Calculated properties

Formula	Space group	System	Theory	Remark	Result	lab value
HfRuCoAl	F-43m	-	LAK	-	volume 14.7 Å³ per atom	-
BiSrPO₆	P312	-	MACE-MPA-0 (machine-learned potential)	without LO-TO splitting	top optical phonon 652 cm⁻¹	-
anti-ReO3 copper nitride	-	(001) biaxial strain, ε = +1.5%	DFT-HSE06	-	density 5.965 g/cm³; mean distance to the nearest neighbour 1.917 Å; shortest distance from N to its first shell of neighbours 1.897 Å; longest distance from N to its first shell of neighbours 1.938 Å; strain normal to the (001) plane -0.652 %	unstrained Cu3N (D0_9, Pm-3m): density = 5.84 g/cm³
Au₃Rb₂CsAs₂	R-3m	-	PBEsol+D3	-	theoretical band gap 1.20 eV	-
AgKSO₄	I-4	-	DFT-PBEsol	-	mean electron mass 0.61 electron masses	-
CaMgSbH	P4/nmm	on the lattice of CaMgBiH	LDA+SOC	without LO-TO splitting	top optical phonon 783 cm⁻¹	-
NaBO2	I-42d	-	DFT-PBEsol	-	volume 8.5 Å³ per atom	NaBO2 (R-3c): volume = 11.08 Å³/atom (diffraction)
Ca2LaAgF8	I4/mmm	-	DFT-PBEsol	-	static permittivity 9.3	-
K₄RbCsTe₂H₂	I4/mmm	-4.5% [110] uniaxial strain, lateral dimensions fixed	DFT-HSE06	-	theoretical band gap 3.12 eV	-
Sb₂Ge₂O₇	C2/m	at a pressure of 12 GPa	DFT-PBEsol	-	volume 11.3 Å³ per atom	-
In₂Ag₃	P-3m1	-	r2SCAN+SOC	-	density of states within about 0.2 eV of the Fermi level 0.253 states/eV per atom	-
GaVO₃	R-3	-	DFT-r2SCAN	-	lowest optical phonon at the zone centre (negative if imaginary) 172.7 cm⁻¹	-